{"formula": "orthorhombic ordered Ta0.5Nb0.5O2", "sg": "Cmmm, no. 65", "case": "at 4 GPa", "xc": "optB88-vdW", "N(E) within ~0.2 eV of EF [states/eV per atom]": 0.474}
{"formula": "WMoC2", "sg": "Pmm2", "xc": "r2SCAN", "N(E) within ~0.2 eV of EF [states/eV per atom]": 0.171, "Fermi-surface average of vF [10⁵ m/s]": 5.178}
{"formula": "tetragonal NaCuClI", "sg": "P4/mmm, no. 123", "xc": "revPBE", "N(E) within ~0.2 eV of EF [states/eV per atom]": 0.070}
{"formula": "trigonal FeCoNi", "sg": "P3m1, no. 156", "xc": "LDA", "N(E) within ~0.2 eV of EF [states/eV per atom]": 1.279, "Fermi-surface average of vF [10⁵ m/s]": 2.441, "spin polarization P close to the Fermi level [%]": -57.06, "highest spin moment of any atom [μB]": 2.276}
{"formula": "monoclinic Ge2InSbTe5", "sg": "Cm, no. 8", "case": "using the Ge2BiSbTe5 cell parameters", "xc": "rev-vdW-DF2", "N(E) within ~0.2 eV of EF [states/eV per atom]": 0.177}
{"formula": "inverse Heusler Mn2CoGe", "sg": "F-43m, no. 216", "case": "under uniaxial strain of -0.5% in the [001] direction", "xc": "LDA", "N(E) within ~0.2 eV of EF [states/eV per atom]": 0.852, "Fermi-surface average of vF [10⁵ m/s]": 1.266, "spin polarization P close to the Fermi level [%]": 92.62, "highest spin moment of any atom [μB]": 2.463, "E_strained − E_unstrained [meV atom⁻¹]": 0.108, "uniaxial stress (tension positive) [GPa]": -0.712}
{"formula": "rhombohedral InPbTe", "sg": "R-3m, no. 166", "xc": "LDA", "N(E) within ~0.2 eV of EF [states/eV per atom]": 0.129}
{"formula": "PtAgCuAl", "sg": "Pmmm", "case": "-0.5% uniaxial strain along [010]", "xc": "optB88-vdW", "N(E) within ~0.2 eV of EF [states/eV per atom]": 0.373, "Fermi-surface average of vF [10⁵ m/s]": 7.336, "E_strained − E_unstrained [meV atom⁻¹]": 0.067, "uniaxial stress (tension positive) [GPa]": -0.273}
{"formula": "cubic BiSn", "sg": "Fm-3m, no. 225", "case": "under uniaxial strain of +2% in the [110] direction", "xc": "PW91", "remark": "doubtful: the k-mesh, or the interpolation on it, may be too coarse", "N(E) within ~0.2 eV of EF [states/eV per atom]": 0.633, "Fermi-surface average of vF [10⁵ m/s]": 12.35}
{"formula": "TiMoVN3", "sg": "Imm2", "xc": "PBEsol", "N(E) within ~0.2 eV of EF [states/eV per atom]": 0.630}
{"formula": "hexagonal AgAl", "sg": "P-6m2, no. 187", "case": "under biaxial strain of +2.4% in the (0001) plane, other dimensions fixed", "xc": "LDA+SOC", "N(E) within ~0.2 eV of EF [states/eV per atom]": 0.270, "Fermi-surface average of vF [10⁵ m/s]": 9.652}
{"formula": "TaNbN2", "sg": "P-6m2", "case": "-2% uniaxial strain along [0001]", "xc": "WC", "remark": "doubtful", "N(E) within ~0.2 eV of EF [states/eV per atom]": 0.086}
{"formula": "tetragonal PtCuGa2", "sg": "P4/mmm, no. 123", "xc": "PBEsol", "N(E) within ~0.2 eV of EF [states/eV per atom]": 0.307, "Fermi-surface average of vF [10⁵ m/s]": 7.935}
{"formula": "AgCrSeTe", "sg": "R3m", "case": "+3% biaxial strain in the (0001) plane, other dimensions held", "xc": "r2SCAN", "N(E) within ~0.2 eV of EF [states/eV per atom]": 0.456, "Fermi-surface average of vF [10⁵ m/s]": 3.682, "spin polarization P close to the Fermi level [%]": 97.69, "highest spin moment of any atom [μB]": 3.466}
{"formula": "Sr2CuWO6", "sg": "Fm-3m", "experimental value": "Sr2CuWO6 (I4/m): ordered moment = 0.57 μB (for Cu, at 3 K, by neutron diffraction, on a powder)", "xc": "LDA", "N(E) within ~0.2 eV of EF [states/eV per atom]": 0.223, "spin polarization P close to the Fermi level [%]": -57.45, "highest spin moment of any atom [μB]": 0.618}
{"formula": "cubic TaMo3C4", "sg": "Pm-3m, no. 221", "case": "using the TaV3C4 cell parameters", "xc": "PBEsol", "remark": "doubtful", "N(E) within ~0.2 eV of EF [states/eV per atom]": 0.498}
{"formula": "orthorhombic TiGeSi", "sg": "Fdd2, no. 43", "case": "(001)-plane biaxial strain: -1.6%", "xc": "PBEsol", "N(E) within ~0.2 eV of EF [states/eV per atom]": 0.353, "E_strained − E_unstrained [meV atom⁻¹]": 11.14, "half-trace of the in-plane stress tensor (compression negative) [GPa]": -7.251}
{"formula": "rhombohedral RuCo2TiSi4", "sg": "R-3m, no. 166", "xc": "PBEsol", "N(E) within ~0.2 eV of EF [states/eV per atom]": 0.470}
{"formula": "tetragonal ScAlSb2", "sg": "P4/mmm, no. 123", "xc": "PBEsol", "N(E) within ~0.2 eV of EF [states/eV per atom]": 0.407, "Fermi-surface average of vF [10⁵ m/s]": 5.572, "arithmetic mean of the Voigt and Reuss shear moduli [GPa]": 24.05, "Hill Young's modulus EH [GPa]": 64.44, "c11 [GPa]": 105.5, "c12 [GPa]": 73.05}
{"formula": "RuNiCu", "sg": "I4mm", "xc": "RPBE", "N(E) within ~0.2 eV of EF [states/eV per atom]": 1.284, "Fermi-surface average of vF [10⁵ m/s]": 2.716}
{"formula": "L12 Pd3Au", "case": "(110)-plane biaxial strain: -1%", "xc": "PBEsol", "N(E) within ~0.2 eV of EF [states/eV per atom]": 1.266, "E_strained − E_unstrained [meV atom⁻¹]": 2.644, "half-trace of the in-plane stress tensor (compression negative) [GPa]": -2.649}
{"formula": "orthorhombic WTiSi2", "sg": "Pmm2, no. 25", "case": "(001)-plane biaxial strain: +2%", "xc": "PBE", "N(E) within ~0.2 eV of EF [states/eV per atom]": 0.409, "Fermi-surface average of vF [10⁵ m/s]": 5.979}
{"formula": "hexagonal Rh5Ni", "sg": "P-6m2, no. 187", "xc": "PBEsol", "N(E) within ~0.2 eV of EF [states/eV per atom]": 1.770}
{"formula": "trigonal HfZrVTe6", "sg": "P3m1, no. 156", "case": "under uniaxial strain of +1.5% in the [1-100] direction", "xc": "LDA", "N(E) within ~0.2 eV of EF [states/eV per atom]": 0.513, "spin polarization P close to the Fermi level [%]": 35.40, "highest spin moment of any atom [μB]": 1.198}